formula & space group & system & theory & result & measured \\
\hline
tetragonal Ti$_{2}$Fe$_{3}$Al & P4/mmm, No. 123 & - & GGA-PBEsol & lattice constant a 2.908 Å; unit cell dimension c 8.639 Å; crystal density 6.597 g/cc; average nearest-neighbor distance 2.498 Å & - \\
orthorhombic Co$_{5}$Pt$_{4}$Ni & Pmmm, No. 47 & - & GGA-PBEsol & lattice constant a 2.630 Å; unit-cell edge length b 3.626 Å; unit cell dimension c 13.06 Å; crystal density 15.12 g/cc; average nearest-neighbor distance 2.523 Å & - \\
CO2 & Cmce & at 4 GPa & r2SCAN+D3(BJ) & lattice constant a 4.928 Å; unit-cell edge length b 4.481 Å; unit cell dimension c 6.172 Å; crystal density 2.145 g/cc; average nearest-neighbor distance 1.158 Å & CO2 (solid, Pa-3) at ambient pressure: density = 1.594 g/cm³ (173 K) \\
β-CoGa & - & (111)-plane biaxial strain: -1.5% & r²SCAN & lattice constant a 2.826 Å; crystal density 9.468 g/cc; average nearest-neighbor distance 2.433 Å; shortest Ga–X distance (X in the first shell) 2.433 Å; maximum first-shell bond length around gallium 2.490 Å; ε$_{⊥}$ (normal to the (111) plane) 1.093 % & unstrained CoGa (Pm-3m): a = 2.878 Å (diffraction) \\
monoclinic TiSnPtTe$_{6}$ & Cm, No. 8 & - & r2SCAN+rVV10 & lattice constant a 15.11 Å; unit-cell edge length b 3.997 Å; unit cell dimension c 9.093 Å; crystal density 7.101 g/cc; average nearest-neighbor distance 2.754 Å; β angle of the conventional unit cell 106.3 deg & - \\
monoclinic Mg$_{2}$TaN$_{3}$ & C2/c, No. 15 & -0.75% uniaxial strain parallel to [010] & HSE06 & lattice constant a 9.464 Å; unit-cell edge length b 6.107 Å; unit cell dimension c 5.684 Å; crystal density 6.175 g/cc; average nearest-neighbor distance 2.003 Å; shortest N–X distance (X in the first shell) 1.911 Å & - \\
tetragonal Pd$_{9}$CuSn$_{2}$ & P4/mmm, No. 123 & - & r²SCAN & lattice constant a 3.989 Å; unit cell dimension c 11.68 Å; crystal density 11.25 g/cc; average nearest-neighbor distance 2.763 Å & - \\
rhombohedral Sn$_{3}$Si$_{4}$C$_{2}$Ge$_{5}$ & R3m, No. 160 & - & r²SCAN & lattice constant a 3.873 Å; unit cell dimension c 67.41 Å; crystal density 4.868 g/cc; average nearest-neighbor distance 2.283 Å & - \\
MgPd2Ag & Fm-3m & - & r²SCAN & lattice constant a 6.329 Å; crystal density 9.040 g/cc; average nearest-neighbor distance 2.740 Å & - \\
tetragonal Mn$_{2}$PtPdNi$_{2}$ & P4/mmm, No. 123 & P = 2 GPa & GGA-PBEsol & lattice constant a 2.760 Å; unit cell dimension c 10.08 Å; crystal density 11.44 g/cc; average nearest-neighbor distance 2.518 Å; shortest Pd–X distance (X in the first shell) 2.662 Å; maximum first-shell bond length around palladium 2.760 Å & - \\
Ag9Cu3Sn4 & Pm & -1.5% biaxial strain in the (010) plane & r²SCAN & lattice constant a 5.941 Å; unit-cell edge length b 4.723 Å; unit cell dimension c 9.941 Å; crystal density 9.742 g/cc; average nearest-neighbor distance 2.808 Å; shortest Ag–X distance (X in the first shell) 2.734 Å & - \\
triclinic C$_{3}$H$_{5}$NS$_{2}$ & P$\bar{1}$, No. 2 & P = 6 GPa & HSE06+D3 & lattice constant a 4.981 Å; unit-cell edge length b 5.913 Å; unit cell dimension c 7.052 Å; crystal density 2.029 g/cc; average nearest-neighbor distance 1.206 Å; shortest S–X distance (X in the first shell) 1.657 Å & C3H5NS2 (P-1): a = 5.484, b = 6.5, c = 7.676 Å (single crystal, 150 K, single-crystal diffraction, on the paper's own axes) \\
monoclinic RuFeP$_{2}$ & P2$_{1}$/m, No. 11 & - & GGA-PBEsol & lattice constant a 5.313 Å; unit-cell edge length b 3.049 Å; unit cell dimension c 5.954 Å; crystal density 7.539 g/cc; average nearest-neighbor distance 2.261 Å; β angle of the conventional unit cell 91.11 deg & - \\
OsReO$_{6}$ & - & sheet & r²SCAN & lattice constant a 3.749 Å; unit-cell edge length b 3.783 Å; average nearest-neighbor distance 1.816 Å; thickness t measured between outermost atomic centres 6.188 Å; shortest Re–X distance (X in the first shell) 1.688 Å; maximum first-shell bond length around rhenium 2.176 Å & - \\
HfTaSnSe6 & P3m1 & - & r2SCAN+D3(BJ) & lattice constant a 3.690 Å; unit cell dimension c 18.66 Å; crystal density 7.186 g/cc; average nearest-neighbor distance 2.653 Å & - \\
orthorhombic TaNb$_{2}$VN$_{4}$ & Pmm2, No. 25 & - & r²SCAN & lattice constant a 2.909 Å; unit-cell edge length b 5.654 Å; unit cell dimension c 5.020 Å; crystal density 9.526 g/cc; average nearest-neighbor distance 2.172 Å; shortest Ta–X distance (X in the first shell) 2.161 Å & - \\